Computed values

Formula	Symmetry	System	Functional	Result	measured
Hf₂Ta₃C₅	C2/m	-	DFT-PBEsol	lattice parameter a 5.517 Å; b lattice parameter 3.185 Å; length of lattice vector c 13.13 Å	-
PdAuCuSn₂	P3m1	-	DFT-r2SCAN	lattice parameter a 4.471 Å; length of lattice vector c 10.99 Å; ρ 10.55 g/cm^3; mean nearest-neighbor separation 2.648 Å; shortest interatomic distance 2.598 Å	-
InGaPSb	R3m	-	DFT-PBEsol	lattice parameter a 4.229 Å; length of lattice vector c 41.81 Å	-
Cu3Au-type LiAu₃	-	-	DFT-PBEsol	lattice parameter a 3.982 Å; ρ 15.72 g/cm^3; mean nearest-neighbor separation 2.816 Å; shortest interatomic distance 2.816 Å	a = 3.973 Å (diffraction)
Hf₂TiC₃	P2/m	Sc at the Hf position (site 2 of 3), x_Sc = 25%	DFT-PBEsol	lattice parameter a 5.524 Å; b lattice parameter 3.190 Å; length of lattice vector c 7.829 Å; mean dopant–neighbour distance over the 6 closest atoms 2.324 Å; relative change in volume per atom -0.066 %	-
β-Si3N4	P63/m	C substituting for N (site 1 of 2), 12.5% C	DFT-PBEsol	lattice parameter a 7.762 Å; length of lattice vector c 2.884 Å; mean dopant–neighbour distance over the 3 closest atoms 1.835 Å; relative change in volume per atom 2.630 %	-
cubic antiperovskite Ba₃NBi	-	-	DFT-PBEsol	lattice parameter a 5.494 Å	-
B20 rhodium monogermanide	-	-	DFT-PBEsol	lattice parameter a 4.862 Å; ρ 10.14 g/cm^3; mean nearest-neighbor separation 2.447 Å; shortest interatomic distance 2.447 Å	a = 4.862 Å (FeSi type (B20)); RhGe (Pnma): density 9.7 g/cm³ (experimental, not X-ray)